Computed values

Within r2SCAN meta-GGA, the (010) CrB-type ZrAl surface [Cmcm] is found to have a WF of 3.14 eV.
the Al/3-layer AlP/Si(110) heterostructure was studied in DFT (PBEsol), where its log10 of the midgap density of states equals 13.17 per eV and cm² and its work of separation equals 2.05 J/m².
Cu2RhSn [F-43m] was studied in r2SCAN meta-GGA, where its ΔH_f equals -0.12 eV atom⁻¹.
Experiment gives Fe0.5Ni0.5 (alloy, Fm-3m) a saturation moment per atom of 1.65 μB (magnetisation). Within DFT (PBE), L10 FeNi [P4/mmm] is found to have a net magnetic moment μ of 1.64 Bohr magnetons per atom.